First-principles data

With DFT-r2SCAN, we obtain for orthorhombic CoFeAs (space group Pnma) a cell volume per atom of 12.7 Å³ per atom.
With r2SCAN+U, we obtain for tetragonal NiSr$_2$LiO$_4$ (space group I4/mmm) a cell volume per atom of 13.2 Å³ per atom.
With r2SCAN+rVV10, we obtain for NaIn4Br5 (space group Cmcm) a cell volume per atom of 31.7 Å³ per atom.
When ZrNCl (R-3m) is measured, the volume is 17.29 Å³/atom (diffraction). Calculations on beta-ZrNCl with rev-vdW-DF2 yield a cell volume per atom of 17.4 Å³ per atom.
Calculations on hexagonal WB$_3$P$_5$ (space group P6$_3$mc) with DFT-r2SCAN yield a cell volume per atom of 13.2 Å³ per atom.
Calculations on TmCo2Ir2B4 (space group P42) with DFT-PBE yield a cell volume per atom of 11.3 Å³ per atom.
Calculations on Cs2AgAuF6 (space group I4/mmm) with r2SCAN+rVV10 yield a cell volume per atom of 18.5 Å³ per atom.
With DFT-PBE, we obtain for Rh2VGa (space group Fm-3m) a cell volume per atom of 14.0 Å³ per atom.
With DFT-r2SCAN, we obtain for tetragonal Sn$_3$Mg$_3$Lu$_2$ (space group P4/mmm) a cell volume per atom of 25.8 Å³ per atom.
With PBE+U, we obtain for tetragonal Mn$_4$SrO$_8$ (space group I4/m) a cell volume per atom of 11.2 Å³ per atom.
With DFT-PBEsol, we obtain for monoclinic AlFeBi₂O₆ (space group C2/m, monoclinic) a cell volume per atom of 13.1 Å³ per atom.
When HgCuSBr (Pmma) is measured, the volume is 23.77 Å³/atom (diffraction). Calculations on orthorhombic HgCuSBr (space group Pmma) with r2SCAN+D4 yield a cell volume per atom of 23.6 Å³ per atom.
With DFT-PBE, we obtain for SrPt2As2 (space group P4/nmm) a cell volume per atom of 20.5 Å³ per atom.
With DFT-r2SCAN, we obtain for hexagonal TiZrC$_2$ (space group P6$_3$/mmc) a cell volume per atom of 11.6 Å³ per atom.
With DFT-PBE, we obtain for trigonal Ir$_3$Rh$_2$Si$_3$ (space group P-3m1) (non-spin-polarized) a cell volume per atom of 14.3 Å³ per atom.
With DFT-r2SCAN, we obtain for orthorhombic Be$_3$La$_2$N$_2$ (space group Cmmm) a cell volume per atom of 15.5 Å³ per atom.
With r2SCAN+rVV10, we obtain for trigonal K$_4$Rb$_3$Cs$_2$As$_3$ (space group P-3m1) a cell volume per atom of 35.0 Å³ per atom.
Calculations on rhombohedral VCrLiTe$_3$ (space group R-3) with r2SCAN+rVV10 yield a cell volume per atom of 22.8 Å³ per atom.
With r2SCAN+rVV10, we obtain for monoclinic Cr$_2$Gd (space group C2) a cell volume per atom of 20.7 Å³ per atom.
Experiment gives PdTiGe (P-62m) a volume of 15.52 Å³/atom (293 K, diffraction). With DFT-r2SCAN, we obtain for hexagonal PdTiGe (space group P-62m) a cell volume per atom of 15.5 Å³ per atom.
Calculations on monoclinic LaKSiS$_4$ (space group P2$_1$) with DFT-r2SCAN yield a cell volume per atom of 26.3 Å³ per atom.
Experiment gives Ba3SiO5 (I4/mcm) a volume of 16.62 Å³/atom (diffraction). With DFT-HSE06, we obtain for cubic Ba$_3$SiO$_5$ (space group P-43m) a cell volume per atom of 18.3 Å³ per atom.
With r2SCAN+U, we obtain for triclinic Fe$_4$K$_{13}$O$_{17}$ (space group P-1) a cell volume per atom of 17.6 Å³ per atom.
With r2SCAN+D4, we obtain for monoclinic N$_2$S$_3$Cl$_2$ (space group P2$_1$) a cell volume per atom of 22.6 Å³ per atom.
With r2SCAN+D4, we obtain for monoclinic N$_2$S$_5$Cl$_8$O$_4$ (space group C2) a cell volume per atom of 21.1 Å³ per atom.
With DFT-r2SCAN, we obtain for rhombohedral Co$_5$Nb$_3$Hf$_2$ (space group R-3m) a cell volume per atom of 15.1 Å³ per atom.
Calculations on rhombohedral MnNiO$_3$ (space group R3c) with r2SCAN+rVV10 yield a cell volume per atom of 9.2 Å³ per atom.
Calculations on rhombohedral NbLiCl$_3$ (space group R3c) with DFT-r2SCAN yield a cell volume per atom of 20.9 Å³ per atom.
With r2SCAN+rVV10, we obtain for trigonal Cu$_2$GeTeI$_2$ (space group P3m1) a cell volume per atom of 27.9 Å³ per atom.
Calculations on tetragonal Mg$_{10}$Ba$_2$Ge$_7$ (space group I4/mmm) with DFT-r2SCAN yield a cell volume per atom of 23.1 Å³ per atom.
Calculations on monoclinic PbHfB$_2$O$_6$ (space group P2$_1$) with DFT-r2SCAN yield a cell volume per atom of 11.7 Å³ per atom.
With DFT-r2SCAN, we obtain for triclinic Ru$_4$Cu$_3$O$_{12}$ (space group P-1) a cell volume per atom of 10.6 Å³ per atom.